Calculated properties

crystal & space group & system & functional & remark & heat of formation [eV/atom] & observed \\
\hline
TiCo & P4/nmm & - & PBE & doubtful: it includes the strain energy of another functional's geometry & -0.16 & TiCo (Pm-3m): formation enthalpy = -82.6 kJ/mol (298 K, direct synthesis calorimetry) \\
YAl$_5$N$_6$ & P$\bar{3}$m1 & - & rSCAN & doubtful: it includes the strain energy of another functional's geometry & -1.36 & - \\
Mo$_4$SeTe$_7$ & Pm & - & LDA & doubtful: it includes the strain energy of another functional's geometry & -0.29 & - \\
HfCrN & Cmmm & - & r2SCAN & doubtful: it includes the strain energy of another functional's geometry & -0.87 & - \\
InGa3O6 & R3 & - & PBEsol & - & -1.85 & - \\
Au$_2$BiScO$_4$ & P$\bar{3}$m1 & - & MACE-MPA-0 (machine-learned potential) & - & -1.53 & - \\
NbWV$_2$Si$_4$ & Pmm2 & - & rev-vdW-DF2 & doubtful: it includes the strain energy of another functional's geometry & -0.23 & - \\
VTaNbC$_3$ & C2/m & C2/m-ordered, unlike-pair fraction 67% & AM05 & doubtful: it includes the strain energy of another functional's geometry & -0.60 & - \\
Na$_2$SnCAsO$_7$ & P2$_1$/m & - & MACE-MPA-0 (machine-learned potential) & - & -1.68 & - \\
indium phosphide (InP) & P$\bar{6}$m2 & - & r2SCAN & - & 0.11 & InP (F-43m): formation enthalpy = -88.7 kJ/mol, or -0.46 eV/atom (298 K) \\
Fe$_3$Co$_6$InAl$_2$ & Immm & - & MACE-MPA-0 (machine-learned potential) & - & -0.20 & - \\
HfPtSi & F$\bar{4}$3m & - & MACE-MPA-0 (machine-learned potential) & - & -1.02 & - \\